Computed values

At the r2SCAN+U level, Ba<sub>2</sub>CaMoO<sub>6</sub> (I4/m) shows a calculated least direct gap of 2.65 eV.
According to r2SCAN+rVV10, Cs<sub>2</sub>HgGe<sub>4</sub>Te<sub>8</sub> (I-42m) has a calculated least direct gap of 1.31 eV.
According to r2SCAN+U, MnSi(BO<sub>3</sub>)<sub>2</sub> (R-3) has a calculated least direct gap of 5.18 eV.
According to HSE06, Sr<sub>2</sub>Fe<sub>2</sub>O<sub>5</sub> (Pbam) has a calculated least direct gap of 3.81 eV. As measured, Sr2Fe2O5 (Ima2) has a band gap of 2.0 eV (film, optical transmission edge).
According to r2SCAN, ZrW<sub>2</sub>O<sub>8</sub> (P-3m1) has a calculated least direct gap of 4.07 eV. In the lab, ZrW2O8 (P213) shows a band gap of 4.0 eV (powder).
At the HSE06 level, BaRu<sub>2</sub>H<sub>6</sub> (Fd-3m) shows a calculated least direct gap of 2.18 eV.
At the HSE06 level, fergusonite YNbO4 (C2/c) shows a calculated least direct gap of 5.38 eV and a calculated band gap with spin-orbit coupling of 5.24 eV. Experimentally, it has a band gap of 4.56 eV (monoclinic fergusonite, powder, 300 K, diffuse reflectance) and a band gap of 4.1 eV.
At the HSE06 level, CsSnBi (Cmc2<sub>1</sub>) shows a calculated least direct gap of 0.40 eV and a calculated band gap with spin-orbit coupling of 0.06 eV.
According to HSE06, Ba3Ir2O9 (R-3c) has a calculated least direct gap of 2.35 eV.
According to HSE06, ScAsSe<sub>3</sub> (P6<sub>3</sub>/m) has a calculated least direct gap of 1.83 eV.
According to HSE06, CuSbTe<sub>2</sub> (P3m1) has a calculated least direct gap of 0.88 eV.
According to HSE06+D3, HfO<sub>2</sub> (R-3) has a calculated least direct gap of 6.21 eV, a density of 9.59 g/cm³ and an energy above competing phases of 156 meV/atom. When HfO2 (monoclinic, P21/c) is measured, the smallest direct gap is 5.61 eV (powder, 300 K, diffuse reflectance). When HfO2 (phase not stated) is measured, the density is 10.108 g/cm³ (X-ray diffraction).
According to HSE06, VReS₄ (vanadium rhenium sulfide) (Pnma, #62) has a calculated least direct gap of 1.58 eV and a calculated band gap with spin-orbit coupling of 1.21 eV.
According to HSE06, NaLiBrCl (R3m) has a calculated least direct gap of 5.85 eV.
At the r2SCAN+U level, CuPd<sub>3</sub>O<sub>4</sub> (Pmna) shows a calculated least direct gap of 0.30 eV.
At the HSE06 level, InAlO<sub>3</sub> (P6<sub>3</sub>/mmc) shows a calculated least direct gap of 4.39 eV.
At the r2SCAN+U level, Bi<sub>8</sub>Ni<sub>8</sub>O<sub>23</sub> (Pmc2<sub>1</sub>) shows a calculated least direct gap of 1.35 eV.
At the HSE06 level, Th<sub>3</sub>N<sub>4</sub> (I-43d) shows a calculated least direct gap of 2.79 eV, a calculated band gap with spin-orbit coupling of 2.36 eV, a density of 11.36 g/cm³ and an energy above competing phases of 111 meV/atom. Experimentally, Th3N4 (R-3m) has a band gap of 1.7 eV. Experimentally, Th3N4 (rhombohedral, R-3m) has a density of 10.5 g/cm³ (theoretical (full) density).
According to HSE06, Hf<sub>2</sub>IrCuSn<sub>2</sub> (P-4m2) has a calculated least direct gap of 0.32 eV.
At the HSEsol level, Sn<sub>2</sub>Ta<sub>2</sub>O<sub>7</sub> (Fd-3m) shows a calculated least direct gap of 2.42 eV, a calculated band gap with spin-orbit coupling of 2.25 eV, a density of 8.05 g/cm³ and an energy above competing phases of 136 meV/atom. As measured, it has a density of 8.33 g/cm³ (sukulaite, synthetic).
According to r2SCAN, ordered Hf<sub>2</sub>Ni<sub>2</sub>GaSb<sub>0.5</sub>As<sub>0.5</sub> (I-42m) has a calculated least direct gap of 0.41 eV.
At the HSE06 level, SrBe3O4 (P-62c) shows a calculated least direct gap of 5.73 eV.
According to HSE06, Er<sub>2</sub>SnS<sub>5</sub> (Imm2) (remark: 4f levels left out) has a calculated least direct gap of 2.53 eV.
According to HSE06+D3, InS (P6<sub>3</sub>/mmc) has a calculated least direct gap of 1.70 eV, a calculated band gap with spin-orbit coupling of 1.70 eV, a density of 4.80 g/cm³ and an energy above competing phases of 29 meV/atom. Experiment gives InS (Pnnm) a smallest direct gap of 2.45 eV (single crystal, 290 K, electroreflectance) and a density of 5.18 g/cm³. Experiment gives InS (orthorhombic, Pnnm) a band gap of 2.07 eV (4.2 K).
According to r2SCAN+rVV10, Li<sub>3</sub>Zr<sub>3</sub>Rh<sub>3</sub>Sn<sub>2</sub>Si (Imm2) has a calculated least direct gap of 1.60 eV.
According to HSE06, ordered SnTe<sub>0.25</sub>Se<sub>1.75</sub> (R3m) has a calculated least direct gap of 0.62 eV.
At the HSE06 level, Al<sub>3</sub>BS<sub>6</sub> (Pc) shows a calculated least direct gap of 3.62 eV.
According to HSE06, BeAlCrSe<sub>4</sub> (Imma) has a calculated least direct gap of 1.79 eV.
At the HSE06 level, AgInP4S6 (P3) shows a calculated least direct gap of 2.58 eV.
According to HSE06, CdP<sub>2</sub> (I4<sub>1</sub>22) has a calculated least direct gap of 2.18 eV, a density of 4.30 g/cm³ and an energy above competing phases of 26 meV/atom. When CdP2 (P43212) is measured, the band gap is 2.02 eV (single crystal, 293 K). When CdP2 (α, Pna21) is measured, the density is 4.19 g/cm³ (single crystal, directly measured density).
According to HSE06, Ba<sub>6</sub>N<sub>2</sub>Se<sub>3</sub> (R-3c) has a calculated least direct gap of 2.60 eV, a density of 5.38 g/cm³ and an energy above competing phases of 12 meV/atom.
According to HSE06, RbTlAl<sub>2</sub>O<sub>4</sub> (Pbca) has a calculated least direct gap of 4.15 eV.